With r²SCAN, we obtain for the CoCu (11-20) surface in R-3m (7.5 Å slab) a net magnetic moment of 0.91 μB per atom.

With HSEsol, we obtain for rhombohedral tetraaluminium tricarbide (+1.5% biaxial strain in the (0001) plane) a calculated widest gap near the Fermi level of 2.113 eV and a calculated gap between filled and empty levels of 2.113 eV. Measurements on unstrained Al4C3 (R-3m) find a band gap of 2.3 eV (single crystal, optical absorption).